Computed values

When rhombohedral PbCd2Br6 (space group R-3m, #166) is calculated with a hybrid's calculation of manganese's light (HSE06 ΔSCF on r2SCAN+U's structure, scaled to measurement), the luminescence energy of divalent manganese is 1.94 eV.
We ran a hybrid's calculation of manganese's light (HSE06 ΔSCF on r2SCAN+U's structure, scaled to measurement) on triclinic Zn4TiGe2SiN8 (space group P1, #1) and found that its luminescence energy of divalent manganese is 2 eV.